Simulation summary

[PET-MAD-S 1.6 (machine-learned potential)] kesterite Cu2ZnSnS4, +1.6% uniaxial strain along [001]: volume = 19.9 Å³/atom; vs measured: unstrained Cu2ZnSnS4 (I-4): volume 20.02 Å³/atom (293 K, diffraction)
[PET-MAD-S 1.6 (machine-learned potential)] InGa2AlSb2As2 in Cm, No. 8, at 2 GPa: volume = 26.4 Å³/atom
[r2SCAN] ordered Hf0.5Zr0.5O2 in I41/a, No. 88: volume = 11.2 Å³/atom
[PBEsol] Sr2ScNbO6 in Amm2, No. 38, -1.5% biaxial strain in the (010) plane: volume = 13.0 Å³/atom
[PBEsol] Li2Cl3 in R-3c: volume = 18.8 Å³/atom
[PET-OMAD-S (machine-learned potential)] La2O2Se in P-3m1, No. 164, +1% biaxial strain in the (10-10) plane: volume = 20.6 Å³/atom; vs measured: unstrained La2O2Se (P-3m1): volume 20.44 Å³/atom (diffraction)
[PBEsol] GeSi3 in Pmm2, at 4 GPa: volume = 19.9 Å³/atom
[PBEsol] AgCuIn2Se4 in Aem2, No. 39: volume = 26.4 Å³/atom